Calculated properties

- HfSiTe, ultrathin sheet, in-plane strain εxx = εyy = +0.5%: GGA-PBEsol (remark: doubtful) E_vac − EF 4.63 eV
- NiAl (R3̄m), (101̄0)-oriented surface, t_film = 3.9 Å: r2SCAN+rVV10 E_vac − EF 4.55 eV [expt.: NiAl (CsCl structure (B2), Pm-3m): work function 4.81 eV ((110) face, photoemission low-energy cutoff)]
- Ag₂CeYSe₄ (C2/m), (100)-oriented surface, t_film = 18.5 Å: GGA-PBEsol E_vac − EF 3.81 eV
- In₂PSb (R3̄m), (112̄0)-oriented surface, t_film = 6.0 Å: GGA-PBE E_vac − EF 4.10 eV
- SrBiS₂F, As dopant on a S site (AsS) (4-fold site) in a sheet, 25% As substitution: rSCAN (remark: doubtful) E_vac − EF 5.51 eV
- Fe₂CoNi (P4/mmm), (110)-oriented surface, t_film = 8.2 Å: GGA-PBE E_vac − EF 4.71 eV
- WGe₂ (I4/mmm), (001)-oriented surface, t_film = 12.3 Å: GGA-PBE E_vac − EF 4.47 eV
- TiTaSi4 (C2/m), (110) surface, 3.4 Å film: GGA-PBE E_vac − EF 3.91 eV
- WN₂ (P6̄m2), (112̄0)-oriented surface, t_film = 4.3 Å: DFT-LDA E_vac − EF 4.13 eV
- 2H-TaS₂, ultrathin sheet, 2 layers thick: PBE+D3(BJ) E_vac − EF 5.96 eV [expt.: TaS2 (P63/mmc): work function 5.6 eV]
- ThGe₂ (Cmmm), (100)-oriented surface, t_film = 6.0 Å: r2SCAN+D3(BJ)-ATM E_vac − EF 4.04 eV
- HfTi3 (P4/mmm), (110) surface, 6.4 Å film: GGA-PBE E_vac − EF 3.96 eV
- Zr2N (P42/mnm), (001) surface, 4.9 Å film: GGA-PBEsol E_vac − EF 3.43 eV
- Ti, (0001)-oriented film, ≈12 Å thick, Ti → Al substitution at the outermost Ti sites: GGA-PBEsol E_vac − EF 4.55 eV
- AuIn₂ (Fm3̄m), (110)-oriented surface, t_film = 7.1 Å: GGA-PBE E_vac − EF 4.03 eV
- MoSiC₂ (P3m1), (112̄0)-oriented surface, t_film = 7.8 Å: r²SCAN E_vac − EF 4.58 eV